Calculations on Si3C (Pmn21) (-0.5% biaxial strain in the (100) plane) with GFN1-xTB (tight binding) yield a cell volume per atom of 16.0 Å³ per atom.
Calculations on stannite Cu2HgSnTe4 (+0.75% (001) biaxial strain) with PET-MAD-S 1.6 (machine-learned potential) yield a cell volume per atom of 30.6 Å³ per atom.
Calculations on CsAgO2 (C2/c, No. 15) with DFT-LDA yield a cell volume per atom of 22.7 Å³ per atom.
Calculations on Mg2HgZn2Se5 (I-4m2, No. 119) (at p = 2 GPa) with DFT (PBEsol) yield a cell volume per atom of 24.2 Å³ per atom.
With r2SCAN+D3(BJ), we obtain for Au2Ga2S3Se (P3m1) (at 3 GPa) a cell volume per atom of 22.2 Å³ per atom.
With SevenNet-0 (machine-learned potential), we obtain for La2Au2Zn4InGa (C222, No. 21) a cell volume per atom of 21.0 Å³ per atom.
With r2SCAN meta-GGA, we obtain for Ba4ZnCuO6 (C2/m) a cell volume per atom of 17.4 Å³ per atom.
In the lab, CuAlS2 (I-42d) shows a volume of 18.57 Å³/atom (diffraction). With PBEsol+D3(BJ), we obtain for CuAlS2 (P6_3/mmc, No. 194) a cell volume per atom of 17.6 Å³ per atom.
With MACE-MPA-0 (machine-learned potential), we obtain for Fe2AlSi (P4/mmm, No. 123) a cell volume per atom of 10.9 Å³ per atom.
Calculations on Na2CdSbH (P4/mmm, No. 123) with PET-MAD-S 1.6 (machine-learned potential) yield a cell volume per atom of 19.4 Å³ per atom.
With PET-OMAD-S (machine-learned potential), we obtain for Ba3MgSe4 (Pm-3m, No. 221) a cell volume per atom of 32.5 Å³ per atom.
Calculations on LaPdZnGe2 (I-4m2) with BEEF-vdW yield a cell volume per atom of 20.0 Å³ per atom.
Calculations on MgZnO2 (R3m, No. 160) (-0.5% (0001) biaxial strain) with DFT (PBEsol) yield a cell volume per atom of 11.8 Å³ per atom.
With DFT-LDA, we obtain for Zr2PdH2 (I4/mmm, No. 139) a cell volume per atom of 12.3 Å³ per atom.
With PET-MAD-S 1.6 (machine-learned potential), we obtain for MoW3O12 (Pm) (-0.8% biaxial strain in the (001) plane) a cell volume per atom of 13.9 Å³ per atom.
With PET-OMat-S (machine-learned potential), we obtain for NaRhTe2 (P-3m1, No. 164) a cell volume per atom of 25.7 Å³ per atom.